Computed values

According to r2SCAN, B2NP (Pmc21) has a lattice constant a of 2.885 Å, a lattice constant b of 5.031 Å, a lattice constant c of 4.784 Å, a density of 3.186 g/cm³, a mean distance to the nearest neighbour of 1.698 Å and a shortest distance from P to its first shell of neighbours of 1.897 Å.

At the r2SCAN level, Pb3SSe2 (C2/c) shows a lattice constant a of 7.481 Å, a lattice constant b of 12.97 Å, a lattice constant c of 7.484 Å, a density of 7.872 g/cm³, a mean distance to the nearest neighbour of 3.018 Å and a β of the conventional cell of 109.5 °.

At the r2SCAN level, CoSn2 (I4/mcm) (uniaxially strained by -1.5% along [110]) shows a lattice constant a of 6.276 Å, a lattice constant c of 5.447 Å, a density of 9.176 g/cm³, a mean distance to the nearest neighbour of 2.701 Å, a shortest distance from Co to its first shell of neighbours of 2.691 Å and a longest distance from Co to its first shell of neighbours of 2.724 Å. In the lab, unstrained CoSn2 (I4/mcm) shows a = 6.364, c = 5.452 Å (single crystal, 300 K, synchrotron single-crystal X-ray diffraction).

According to r2SCAN, Sc2SbSe (R-3m) has a lattice constant a of 4.003 Å, a lattice constant c of 19.76 Å, a density of 5.281 g/cm³ and a mean distance to the nearest neighbour of 2.813 Å.

According to r²SCAN+rVV10, VHfS3Se (P3m1) has a lattice constant a of 3.508 Å, a lattice constant c of 11.78 Å, a density of 5.352 g/cm³ and a mean distance to the nearest neighbour of 2.478 Å.

At the HSE06 level, InAl5As3P3 (P3m1) (biaxially strained by -1% in the (0001) plane) shows a lattice constant a of 3.950 Å, a lattice constant c of 19.70 Å, a density of 3.539 g/cm³, a mean distance to the nearest neighbour of 2.406 Å, a shortest distance from P to its first shell of neighbours of 2.370 Å and a longest distance from P to its first shell of neighbours of 2.403 Å.

According to r2SCAN, Al3BP3As (Pmm2) (biaxially strained by -0.5% in the (001) plane) has a lattice constant a of 3.689 Å, a lattice constant b of 7.477 Å, a lattice constant c of 5.358 Å, a density of 2.917 g/cm³, a mean distance to the nearest neighbour of 2.206 Å and a shortest distance from B to its first shell of neighbours of 2.012 Å.

According to r2SCAN, TaGe2 (Fddd) has a lattice constant a of 4.968 Å, a lattice constant b of 8.812 Å, a lattice constant c of 8.874 Å, a density of 11.15 g/cm³ and a mean distance to the nearest neighbour of 2.612 Å. Experiment gives TaGe2 (CrSi2 type, P6222) a density of 11.392 g/cm³ (X-ray density).